Simulation summary

At the PBEsol level, tetragonal Be3Co4B in No. 123 shows a V/N of 8.1 A^3/atom.
At the r2SCAN+rVV10 level, Bi3Sb in R3m shows a V/N of 34.3 A^3/atom.
At the r2SCAN+rVV10 level, Bi2AsSe in R-3m shows a V/N of 27.2 A^3/atom.
According to r2SCAN+rVV10, defect chalcopyrite Al2CdTe4 has a V/N of 32.3 A^3/atom.
According to r2SCAN+D4, rhombohedral Bi2SeS2 in No. 166 has a V/N of 27.4 A^3/atom.
According to r2SCAN, Sc3OsC4 in Immm has a V/N of 11.5 A^3/atom. As measured, Sc3OsC4 (Immm) has a volume of 11.51 Å³/atom (293 K, diffraction).
According to r2SCAN+rVV10, inverse spinel SnMg2O4 in No. 74 has a V/N of 11.4 A^3/atom.
At the r2SCAN level, monoclinic Na3GeTaSi3O12 in No. 9 shows a V/N of 12.2 A^3/atom.
According to r2SCAN, hexagonal ThY3 in No. 194 has a V/N of 33.4 A^3/atom.
At the r2SCAN level, Ta3Cu in P4/mmm shows a V/N of 16.5 A^3/atom.
According to r2SCAN+rVV10, FeTiTe in F-43m has a V/N of 16.5 A^3/atom.
At the r2SCAN+rVV10 level, La3ZrO in Pm-3m shows a V/N of 26.0 A^3/atom.
At the r2SCAN level, tetragonal CdPt7Sb2 in No. 139 shows a V/N of 18.0 A^3/atom.
According to r2SCAN, PmN in Fm-3m has a V/N of 16.6 A^3/atom.
At the r2SCAN+rVV10 level, rhombohedral Sc3S2 in No. 166 shows a V/N of 19.4 A^3/atom.
At the r2SCAN+rVV10 level, orthorhombic VNbO5 in No. 62 shows a V/N of 16.4 A^3/atom.
At the r2SCAN level, Rb3Nb(O2)4 in I-42m shows a V/N of 16.7 A^3/atom.
At the r2SCAN+U level, monoclinic V2O3 in No. 15 shows a V/N of 10.1 A^3/atom. Experimentally, V2O3 (C2/c) has a volume of 10.01 Å³/atom (diffraction).
According to r2SCAN, C14 TiZn2 in P63/mmc has a V/N of 14.8 A^3/atom. As measured, it has a volume of 15.19 Å³/atom (diffraction).
According to rev-vdW-DF2, Sm-type Tm has a V/N of 28.9 A^3/atom. Experimentally, Tm (P63/mmc) has a volume of 30.10 Å³/atom (diffraction).
According to r2SCAN+U, triclinic V2CuO6 in No. 2 has a V/N of 12.3 A^3/atom.
At the r2SCAN level, hexagonal Bi2Mn2Ba2O in No. 194 shows a V/N of 28.9 A^3/atom. As measured, it has a volume of 28.68 Å³/atom (diffraction).
At the r2SCAN+U level, 4H-SrMnO3 in P63/mmc shows a V/N of 11.7 A^3/atom. When it is measured, the volume is 11.64 Å³/atom (diffraction).
At the r2SCAN level, Sc5Rh3 in P63/mcm shows a V/N of 18.8 A^3/atom.
According to r2SCAN, orthorhombic Pt3CoO6 in No. 65 has a V/N of 11.1 A^3/atom.
At the r2SCAN level, cubic Co4MnTi3 in No. 229 shows a V/N of 12.8 A^3/atom.
According to r2SCAN, BaRh3Ga2 in P6/mmm has a V/N of 18.3 A^3/atom.
At the r2SCAN level, epsilon-V4Ag2O11 shows a V/N of 12.0 A^3/atom. In the lab, it shows a volume of 12.13 Å³/atom (diffraction).
At the r2SCAN level, cubic Be3Fe in No. 221 shows a V/N of 8.5 A^3/atom.
According to r2SCAN+U, monoclinic ZrNiPr2O6 in No. 14 has a V/N of 13.0 A^3/atom.
At the r2SCAN level, α-Sb2Te3 shows a V/N of 34.2 A^3/atom. Experimentally, Sb2Te3 (R-3m) has a volume of 31.97 Å³/atom (302 K, diffraction).
According to r2SCAN, monoclinic Hg2PbO4 in No. 12 has a V/N of 15.7 A^3/atom.